InAl2 [I4/mmm] / PET-OMAD-S (machine-learned potential) / arithmetic mean of the Voigt and Reuss shear moduli 10.87 GPa / Hill Young's modulus E_H 30.66 GPa / single-crystal elastic constant C11 87.33 GPa / single-crystal elastic constant C12 42.65 GPa / single-crystal elastic constant C13 47.49 GPa / single-crystal elastic constant C33 65.70 GPa
fct CoPt, (001)-layered antiferromagnetic order / GGA-PBEsol / cell parameter a 2.679 Å / unit cell dimension c 3.606 Å / calculated density 16.30 g/cm³ / average nearest-neighbor distance ⟨d_NN⟩ 2.615 Å [expt.: CoPt (P4/mmm): a = 2.691, c = 3.684 Å (diffraction); CoPt (phase not stated): density = 15.7 g/cm³ (X-ray density)]
ordered Na0.5Li0.5S [P3m1] / SevenNet-l3i5 (machine-learned potential) / cell volume per atom 19.7 A^3/atom
TiCoSi [P-62m], ε = +1.5% along [0001], all other strain components zero / LDA / DOS near E_F (about ±0.2 eV) 0.714 states/eV per atom
PbZrO3 [Pnma] / GGA-PBE / E − E(Pm-3m) -40.28 meV/atom
TiO2(B) [C2/m], +1.5% biaxial strain in the (001) plane / GFN1-xTB (tight binding) / cell volume per atom 10.8 A^3/atom [expt.: unstrained TiO2 (P42/mnm): volume = 10.41 Å³/atom (diffraction)]
orthorhombic GeS [Pnma] / LDA / calculated smallest direct gap 0.994 eV [expt.: smallest direct gap = 1.59 eV (single crystal, 295 K, photoreflectance)]
rock-salt sodium iodide, at 1 gigapascals / HSE / calculated E_gap 4.86 eV [expt.: NaI (rock salt, Fm-3m) at ambient pressure: band gap = 5.9 eV (mostly low-temperature values)]